cubic CsSnBr3 (space group Pm-3m); PBEsol; V/N: 39 Å3/atom
tantalum niobium tungsten selenide TaNbW₂Se₈ (space group Pmm2), -3.6% biaxial strain parallel to (010); PBE+D3(BJ); V/N: 19 Å3/atom
HfTiW2Mo2 (space group Imm2), -1% biaxial strain in the (001) plane; WC; V/N: 17 Å3/atom
scandium silver oxide ScAgO₃ (space group P6₃cm), at a pressure of 2 GPa; TPSS; V/N: 12 Å3/atom
MoVP₂Br₂ (space group P-6m2); rev-vdW-DF2; V/N: 19 Å3/atom
Mg2ZrTiO6 (space group Fm-3m); PBE; V/N: 13 Å3/atom
TiTaRuCo intermetallic (space group P4mm); MACE-MPA-0 (machine-learned potential); V/N: 15 Å3/atom
4H-SnS₂; LDA; V/N: 22 Å3/atom
alpha-GaPO₄, +2% biaxial strain parallel to (0001); CHGNet 0.3.0 (machine-learned potential); V/N: 14 Å3/atom; vs experiment: unstrained GaPO4 (P3121): volume = 12.74 Å³/atom (293 K, diffraction)
GaSb2 (space group Pa-3); r2SCAN; V/N: 27 Å3/atom
VTiCN (space group R3m), -1.2% [0001] uniaxial strain; PET-OMAD-S (machine-learned potential); V/N: 9 Å3/atom
Pb3HfZrTiO9 (space group P3m1); revPBE; V/N: 14 Å3/atom
indium aluminum nitride InAlN₂ (space group P3m1), -1% biaxial strain parallel to (10-10); PET-MAD-S 1.6 (machine-learned potential); V/N: 13 Å3/atom
calcium manganese platinum oxide Ca₃MnPtO₆ (space group R-3c); PBE+U; V/N: 13 Å3/atom
zirconium aluminum carbide Zr₃Al₃C₅ (space group P6₃/mmc), -2.4% biaxial strain parallel to (11-20); PBEsol; V/N: 12 Å3/atom
LaPt2B (space group P6222), +3% biaxial strain in the (0001) plane; PBE; V/N: 18 Å3/atom; vs experiment: unstrained LaPt2B (P6222): volume = 17.38 Å³/atom (diffraction)